Computed values

Experiment gives LuBO3 (R-3c) a volume of 11.31 Å³/atom (diffraction). When calcite LuBO3 (R-3c) is calculated with SCAN+rVV10, the V/N is 11.1 A^3/atom.

We ran DFT (PBEsol) on neutral P on the B site (site 5 of 6) in trigonal B6N3P2As (P3m1, trigonal) (calculated in a cell of 48 atoms) and found that its density of states within about 0.4 eV of the Fermi energy is 0.106 states/eV per atom.

As measured, GdAlO3 (Pnma) has an ordered moment of 6.1 μB (for Gd, below 0.83 of the Néel temperature, neutron diffraction). When gadolinium orthoaluminate perovskite (Pnma, orthorhombic) is calculated with LDA+U, the largest local magnetic moment (spin contribution) is 6.862 μ_B.

When a neutral vacancy on the Ti sublattice (site 2 of 2) in orthorhombic HfTi2SiO8 (Imm2, orthorhombic) (calculated in a cell of 48 atoms) is calculated with SCAN+rVV10, the net μ_spin per cell is 4 μ_B.

When neutral interstitial Ga in tetragonal SrPt2GaGe (P4/nmm, tetragonal) (calculated in a cell of 30 atoms) is calculated with hybrid DFT (HSE06), the density of states within about 0.4 eV of the Fermi energy is 0.371 states/eV per atom.

When a 2D slab of monoclinic Ga6Te4SeS (Cm, monoclinic) (number of layers: 1) is calculated with rVV10, the cleavage energy Ecl is 0.33 J/m².

We ran DFT (LDA) on the neutral H interstitial in tetragonal Zr2RuGe2 (P4/mbm, tetragonal) (30 atoms per supercell, pure elements as reference) (remark: doubtful: it includes the strain energy of another functional's geometry) and found that its formation enthalpy is -1.07 eV.

We ran DFT (PBEsol) on a neutral Au-on-As antisite in SrAuAs (P-6m2) (24-atom cell, from the pure elements) and found that its formation enthalpy is 1.10 eV.

When a neutral Hf-on-Ge antisite in HfIrGe (P63mc) (36-atom cell, from the pure elements) is calculated with SevenNet-l3i5 (machine-learned potential), the formation enthalpy is 1.32 eV.

When a (0001) film of Rh2Pd3 (about 11 Å thick ({111} on the underlying cubic axes), with Co for the outermost Rh) is calculated with PBEsol+SOC, the density of states within about 0.2 eV of the Fermi energy is 1.269 states/eV per atom, the largest local magnetic moment (spin contribution) is 2.004 μ_B and the largest absolute orbital contribution to an atom's magnetic moment is 0.128 μ_B.

When the tetragonal SrIr2Si2(100) surface (P4/nmm, tetragonal) (4.1 Å slab) is calculated with BLYP (remark: doubtful), the density of states within about 0.2 eV of the Fermi energy is 0.358 states/eV per atom.

When In-site Zn (site 2 of 2) in epsilon-indium(II) selenide (P-6m2, hexagonal) (site fraction 1/16) is calculated with DFT (LDA) (remark: doubtful: it includes the strain energy of another functional's geometry), the substitutional energy is 0.66 eV.